formula & space group & system & method & remark & result & observed \\
\hline
Sr2Mg2Au2Si3Ge & C2 & - & GGA-PBEsol & - & longitudinal wave speed c$_L$ in a polycrystal 4.606 km s⁻¹; S-wave velocity of the polycrystalline material 2.713 km s⁻¹; Θ$_D$ (elastic) 328.3 K & - \\
Ba$_2$SrWO$_6$ & I4/m & - & LAK & doubtful: it includes the strain energy of another functional's geometry & E$_{form}$ -3.05 eV atom⁻¹ & - \\
Pd$_3$Bi & Pmmn & - & BLYP & doubtful: it includes the strain energy of another functional's geometry & E$_{form}$ -0.10 eV atom⁻¹ & - \\
ordered GaP$_{0.25}$As$_{0.5}$Sb$_{0.25}$ & P$\bar{4}$2m & - & r²SCAN & - & harmonic average of the effective mass of holes over crystal directions 0.113 mₑ & - \\
GaB$_2$NP$_2$ & P3m1 & on the lattice of GaB2NAs2 & GGA-PBEsol & - & calculated electronic band gap 0.55 eV & - \\
BaMgS2O8 & P-3m1 & - & MS-B86bl & - & calculated electronic band gap 6.36 eV & - \\
CuHg$_2$BSe$_2$S$_2$ & Pmn2$_1$ & - & r²SCAN & - & calculated minimum direct band gap 0.466 eV & - \\
ordered Mg$_{0.4}$Cd$_{0.2}$Zn$_{0.4}$Te & I$\bar{4}$m2 & - & AM05+U & - & harmonic average of the effective mass of holes over crystal directions 0.310 mₑ & - \\
MoPtAl2 & P4/mmm & -3% biaxial strain in the (001) plane, other dimensions held & HSEsol+SOC & without LO-TO splitting & highest optical phonon frequency at Γ 396 1/cm & - \\
ordered TaSi$_{0.5}$Ge$_{0.5}$ & Cmmm & - & HSE12 & - & calculated electronic band gap 0.00 eV & - \\
Ta2NbSnS8 & Pmm2 & on the lattice of Ta2NbVS8 & r2SCAN+D3(BJ) & - & calculated electronic band gap 0.00 eV & - \\
ZnS & P6$_3$mc & +3% biaxial strain in the (0001) plane & r²SCAN & - & unit-cell edge length a 3.925 Å; c-axis lattice parameter 48.92 Å; calculated density 3.967 g/cm^3; mean nearest-neighbour (NN) spacing 2.341 Å; distance from zinc to the closest atom in its first coordination shell 2.340 Å; longest center-to-vertex distance in the Zn coordination polyhedron 2.379 Å & unstrained ZnS (16-layer polytype, P63mc): a = 3.82, c = 50.08 Å (diffraction); unstrained ZnS (wurtzite 2H, P63mc): density 4.09 g/cm³ (X-ray density) \\
CdHgZn3Te5 & R3m & - & r²SCAN & - & atomic volume 31.2 Å3/atom & - \\
Ba2AuAs & Fm-3m & - & BEEF-vdW & - & calculated minimum direct band gap 0.891 eV & - \\
ordered MgSe$_{0.25}$Te$_{0.75}$ & I$\bar{4}$2m & -0.8% biaxial strain in the (001) plane & r2SCAN+D4 & - & average electronic part of the relative permittivity 4.830; direction-averaged n(0) 2.198; signed birefringence (n$_ε$ − n$_ω$) 0.008 & - \\
MoAs$_2$ & C2/m & +0.8% biaxial strain in the (001) plane & PET-MAD-S 1.6 (machine-learned potential) & - & ΔE vs. the undeformed cell 1.769 meV per atom; ⟨σ$_∥$⟩ (tension positive) 1.971 GPa & - \\
Be$_2$Zr & P6/mmm & - & r²SCAN & - & density of electronic states g(E) within roughly 0.2 eV on either side of the Fermi level 0.570 states/eV per atom; ⟨v$_F$⟩ 4.636 10⁵ m/s; Drude plasma energy ħω_p averaged over directions 4.953 eV; intraband plasma frequency ω$_p$ (E ∥ ab) 4.392 eV; bare c-axis plasma frequency ω$_p$,c 5.918 eV; ρ × λ (directional average) 9.717 10⁻¹⁶ Ω m² & - \\
NaSrSCl & R3m & - & RPA@r2SCAN & - & E$_{form}$ -2.24 eV atom⁻¹ & - \\
Na2CdPbS2Se2 & Fmm2 & - & AM05 & - & atomic volume 29.6 Å3/atom & - \\
SnSSe & I2$_1$2$_1$2$_1$ & on the lattice of GeSSe & GLLB-SC & - & calculated minimum direct band gap 2.663 eV & - \\
BaSr$_2$S$_3$ & Immm & - & r²SCAN & - & atomic volume 31.2 Å3/atom & - \\
ordered PtAl$_{0.25}$Ga$_{0.75}$Ge & P$\bar{4}$3m & - & CHGNet 0.3.0 (machine-learned potential) & - & lowest optical phonon frequency at Γ (imaginary shown as negative) -39.19 1/cm & - \\
TiVSi$_2$ & Pmc2$_1$ & - & TPSS & - & density of electronic states g(E) within roughly 0.2 eV on either side of the Fermi level 0.662 states/eV per atom & - \\
Ag$_4$SnBi & F$\bar{4}$3m & - & WC & - & E$_{form}$ 0.03 eV atom⁻¹ & - \\